DFT results

GaSe (Fm-3m, no. 225) by RPA@r²SCAN → relative total energy (I4/mmm phase taken as zero) 58.93 meV per atom
1T-TiS2 (P-3m1), +3% shear strain between [1-100] and [11-20] by HSE06+D3(BJ) (remark: doubtful) → calculated smallest valence-to-conduction band gap at the same k-point 1.028 eV
CdHfF6 (R-3, no. 148) by SCAN0 → calculated band gap 9.20 eV
Cd4Bi2O (I4/mmm, no. 139) by PBEsol → electronic DOS in a window of about ±0.2 eV centered on the Fermi energy 0.325 states/eV per atom
Hf2ScN (P6_3/mmc, no. 194), -3% biaxial strain in the (10-10) plane by r²SCAN → electronic DOS in a window of about ±0.2 eV centered on the Fermi energy 0.811 states/eV per atom, avg. in-plane stress (+ = tension) -9.394 GPa
CrRu3 (Pmmn, no. 59) by PBEsol → lattice parameter a 4.192 Å, cell length b 5.324 Å, length of lattice vector c 4.610 Å, mass density 11.46 g cm⁻³, mean NN distance 2.583 Å
Zn2Al2SiGeO8F2 (C2, no. 5) by MS1 → formation enthalpy -2.44 eV atom⁻¹
YLuIn2Al4 (P4/mmm, no. 123) by HSE12s → lowest zone-centre optic mode frequency (negative when imaginary) 82.49 cm-1
CdPb4Te5 (I4/mmm, no. 139) by PBEsol → cell volume per atom 32.2 Å³ per atom
SrLaFeSnO6 (Pc, no. 7) by r²SCAN (remark: not the ground state) → formation enthalpy -2.61 eV atom⁻¹
SrNiPdSi (P6_3mc, no. 186) by r²SCAN → formation enthalpy -0.59 eV atom⁻¹
CrMn2I6 (C2/m, no. 12) by r²SCAN+rVV10 → largest on-site spin moment 4.480 Bohr magnetons
Ge6H14O5 (C2, no. 5), at 3 GPa by rVV10 → cell volume per atom 10.7 Å³ per atom
1T-VTe2 (P-3m1, no. 164), +3% biaxial strain in the (0001) plane by rev-vdW-DF2 → cell volume per atom 25.4 Å³ per atom [lab value: unstrained VTe2 (C2/m): volume = 24.47 Å³/atom (diffraction)]
La2YAu3O6 (C2/m, no. 12) by PBEsol → calculated band gap 2.46 eV
YZrFeGe2 (C2/m) by PBEsol → formation enthalpy -0.72 eV atom⁻¹